Compound & Space group & Case & Method & Remark & Result & expt. \\
\hline
InAl$_3$Sb$_4$ & I$\bar{4}$2m & substitutional As impurity at the Sb site, 12.5% As-doped & DD-RSH-CAM+SOC & - & theoretical largest energy gap near the Fermi level 1.110 eV; theoretical ε(lowest unoccupied) − ε(highest occupied) 1.110 eV & - \\
InGa$_5$Sb$_6$ & P3m1 & neutral vacancy on the Sb sublattice (site 1 of 6), 36-atom supercell, elemental reference states & DFT-LDA & doubtful: it includes the strain energy of another functional's geometry & ΔE$_f$ 3.11 eV & - \\
MgAgInSe$_3$ & Cm & (010) face, 8.5 Å thick film & hybrid DFT (HSE06) & - & electron affinity χ 3.97 eV & - \\
calcium wolframate & I4$_1$/a & substitutional Zr impurity at the Ca site, 25% Zr-doped & PBEsol+SOC & doubtful: the moment doesn't fit the electron count, so bands are partly filled on this k-mesh & total spin moment m$_s$ of the cell 1.172 μ_B; maximum site-projected spin moment 0.622 μ_B; largest orbital moment magnitude on any atom 0.031 μ_B & - \\
MgCu$_8$In$_3$ & Cm & substitutional Ge impurity at the In site (next to 12 Cu, 1 In and 3 Mg), 1 in every 9 substituted & HISS & - & N(E) within ~0.4 eV of E$_F$ 0.261 states/eV per atom & - \\
AgCu$_2$Sn$_4$ & R$\bar{3}$m & (10$\bar{1}$1) face, 3.7 Å thick film & DFT (r2SCAN) & doubtful & N(E) within ~0.2 eV of E$_F$ 0.460 states/eV per atom & - \\
monoclinic yttrium(III) oxide & - & substitutional Au impurity at the Y site (site 1 of 3), 16.7% Au-doped & DFT (PBEsol) & doubtful: the cells may differ in a second way, such as a distortion that only some of them made, so their differences needn't come from the stated change & theoretical largest energy gap near the Fermi level 2.187 eV; theoretical ε(lowest unoccupied) − ε(highest occupied) 2.187 eV & undoped Y2O3 (bixbyite, Ia-3): band gap = 5.5 eV \\
TiNb & P4/nmm & (110) face, 9.2 Å thick film & DFT (PBEsol) & - & vacuum work function 4.61 eV & - \\
BaSrMgIn & F$\bar{4}$3m & (110) face, 5.8 Å thick film & hybrid DFT (HSE06) & - & theoretical electronic band gap 0.00 eV & - \\
CaZrIr$_2$ & P4/mmm & - & hybrid DFT (HSE06) & doubtful: it includes the strain energy of another functional's geometry & ΔE$_f$ -0.73 eV/atom & - \\
MgLa5Sc2 & I4mm & - & rev-vdW-DF2 & - & N(E) within ~0.4 eV of E$_F$ 1.224 states/eV per atom & - \\
Y$_2$Co$_3$Ge & R$\bar{3}$m & neutral vacancy on the Y sublattice, calculated in a cell of 24 atoms & DFT (PBEsol) & - & spin polarisation near the Fermi level -9.55 %; total spin moment m$_s$ of the cell 1.248 μ_B; maximum site-projected spin moment 0.398 μ_B & - \\
SrAg2Bi2 & P4/nmm & - & SG4 & doubtful: it includes the strain energy of another functional's geometry & ΔE$_f$ -0.34 eV/atom & - \\
CoPtCu$_2$ & P4mm & (110) face, 5.6 Å thick film & PBEsol+DMFT & - & max. long-lived d moment (PM state) 1.694 μ_B; largest instantaneous d-shell magnetic moment 1.900 μ_B & - \\
MgLaPd$_2$Zn & I$\bar{4}$m2 & (100) face, 4.0 Å thick film & SOGGA & doubtful & N(E) within ~0.2 eV of E$_F$ 0.527 states/eV per atom & - \\
Ti2AlC & R3m & neutral Al-on-Ti antisite (site 1 of 2), 64-atom cell & DFT (PBEsol) & - & N(E) within ~0.4 eV of E$_F$ 0.439 states/eV per atom & - \\
LaIrSiP & P4/nmm & neutral Si antisite on the Ir site, calculated in a cell of 32 atoms & r²SCAN-L & - & N(E) within ~0.4 eV of E$_F$ 0.347 states/eV per atom & - \\
LaScP & I4/mmm & - & HSE03 & - & N(E) within ~0.4 eV of E$_F$ 0.946 states/eV per atom & - \\
MgSc$_2$Ge$_2$ & P4/mbm & neutral vacancy on the Ge sublattice, 30-atom supercell, elemental reference states & PET-MAD-S 1.6 (machine-learned potential) & - & ΔE$_f$ 2.14 eV & - \\
Pd$_2$NiTe$_6$ & P$\bar{3}$1m & - & DFT (PBEsol) & - & lowest optical-branch frequency at the BZ center (negative for an imaginary mode) 75.75 cm^-1 & - \\
Ti$_2$VSi$_2$Ge & Cmmm & (010) face, 12.8 Å thick film & DFT (PBEsol) & - & vacuum work function 3.89 eV & - \\
MgHgS$_2$ & Pmn2$_1$ & - & WC & doubtful & hole effective mass (harmonic mean over directions) 0.587 m_e & - \\
Cs2NaScH6 & Fm-3m & - & rSCAN & - & theoretical electronic band gap 3.29 eV & - \\
Cd$_2$SnSe$_4$ & I$\bar{4}$ & substitutional Ti impurity at the Sn site, 1 in every 5 substituted & hybrid DFT (HSE06) & - & lattice parameter a 5.860 Å; lattice constant c 11.88 Å; average of the 4 shortest interatomic distances from the doping site 2.395 Å; change in cell volume per atom -0.567 % & - \\
Ru$_3$Rh$_3$Co & R3m & (11$\bar{2}$0) face, 6.6 Å thick film & DFT (PBEsol) & - & theoretical electronic band gap 0.00 eV & - \\
copper sulphate & P2$_1$/m & sheet, 2 layers thick & r²SCAN+D4 & not the ground state & electron affinity χ 6.57 eV & - \\
CePdAl3 & I4mm & - & DFT (r2SCAN) & - & lattice parameter a 4.272 Å; lattice constant c 10.68 Å; ρ 5.582 g/cm³; ⟨d$_{NN}$⟩ 2.588 Å; min. internuclear distance 2.421 Å & a = 4.344, c = 10.591 Å (powder X-ray diffraction) \\
Lu$_4$CS$_3$ & Cmmm & - & DFT (r2SCAN) & - & mean atomic volume 18.5 A^3/atom & - \\
La4Te3S & R-3m & (11-20) surface, 10.9 Å film & DFT (PBEsol) & - & surface energy per unit area 0.86 J m⁻² & - \\
MoIr$_2$ & Pnma & (100) face, 9.5 Å thick film & DFT (PBEsol) & - & surface energy per unit area 3.34 J m⁻² & - \\
Pd$_2$SnTe$_3$Se$_3$ & Cm & neutral vacancy on the Te sublattice (5-fold site), calculated in a cell of 27 atoms & DFT-LDA & - & N(E) within ~0.4 eV of E$_F$ 0.488 states/eV per atom & - \\
Ti$_2$MoAl$_5$ & P4/mmm & substitutional Hf impurity at the Ti site (site 2 of 2), 1 in every 8 substituted & DFT-LDA & - & N(E) within ~0.4 eV of E$_F$ 0.740 states/eV per atom & - \\